First-principles data

tetragonal PdIr<sub>2</sub> in I4/mmm was studied in DFT (PBE), where its calculated bandgap energy equals 0.0 eV.
A (11-20) slab of hexagonal MoTaN<sub>2</sub> in P6<sub>3</sub>/mmc (7.3 Å thick) was studied in rev-vdW-DF2, where its calculated bandgap energy equals 0.0 eV.
In the lab, GaP0.75As0.25 (alloy, F-43m) shows a band gap of 2.12 eV (300 K, indirect, single-crystal epitaxial film, optical measurement). cubic Ga<sub>4</sub>AsP<sub>3</sub> in P-43m was studied in GW (G₀W₀@PBE), where its calculated bandgap energy equals 1.7 eV.
Within r2SCAN meta-GGA, tetragonal TaRuPb<sub>2</sub>O<sub>6</sub> in P4/mmm is found to have a calculated bandgap energy of 0.0 eV.
In experiments on TaYO4 (P2/c), the optical gap is 5.1 eV (at an unstated temperature, from absorption and luminescence, on a powder). M'-TaYO<sub>4</sub> in P2/c was studied in DFT (PBE), where its calculated bandgap energy equals 4.0 eV.
Within DFT (PBE), orthorhombic Sn<sub>2</sub>HfGeO<sub>8</sub> in Pmmm is found to have a calculated bandgap energy of 1.3 eV.
Within PW91, a (110) slab of tetragonal ScYN<sub>2</sub> in P4/mmm (11.7 Å thick) (remark: doubtful: so small a gap may close between the k-points) is found to have a calculated bandgap energy of 0.0 eV.
A (0001) slab of hexagonal K<sub>3</sub>P in P6<sub>3</sub>/mmc (10.1 Å thick) was studied in DFT (PBE), where its calculated bandgap energy equals 0.3 eV.